Computed values

According to HSE06+D3(BJ), BTe [P-3m1] has an energy at which optical absorption first reaches 10 per micrometre of 3.586 eV, a reflectance R at λ = 589 nm of 25.91 %, a n(589 nm) of 3.074, an extinction coefficient at 589 nm of 0.000, a n(193 nm) of 2.015 and an extinction coefficient at 193 nm of 2.828. At the SevenNet-0 (machine-learned potential) level, CsLaO6Si2 [P4/mmm, #123] (remark: without LO-TO splitting) shows a highest-frequency Γ mode without LO–TO splitting of 636 1/cm. According to HSE06, the strontium magnesium lead nitride SrMg3PbN4 [P-1, #2] (P1 ordering, 27% unlike pairs) has a ρ of 5.409 g/cc, a nearest-neighbor distance averaged over all atoms of 2.160 Å, a lattice parameter along the a axis of 6.248 Å, a lattice constant b of 6.474 Å and a length of lattice vector c of 6.956 Å. At the PET-OMat-S (machine-learned potential) level, La4PdIrSn8 [Cm] shows a softest optical mode frequency at q = 0 (negative if unstable) of 26.35 1/cm. At the PBEsol level, the cobalt telluride CoTe [I-4m2, #119] shows a calculated bandgap energy of 0.00 eV. At the MACE-MPA-0 (machine-learned potential) level, the platinum zinc antimonide Pt3ZnSb2 [Cmcm, #63] shows a Hill shear modulus of 29.88 GPa, a Hill Young's modulus EH of 82.04 GPa, an isotropic Poisson ratio (VRH) of 0.373, a vL (polycrystal) of 3.432 km/s, a transverse elastic wave velocity in the polycrystal of 1.546 km/s and a Debye temperature from elastic constants of 191.9 K. At the PBEsol+DMFT level, RuPN [Pmn21] (Pm order) shows a calculated bandgap energy of 0.00 eV. According to PBEsol, Ag2CoO2Se2Sr2 [I4/mmm, #139] has a DOS near EF (about ±0.2 eV) of 0.462 states/eV per atom, a spin polarisation of the electronic states near the Fermi level of -84.87 % and a highest spin moment of any atom of 2.043 μB. As measured, it has an ordered moment of 3.7 μB (for Co, 5 K, powder neutron diffraction).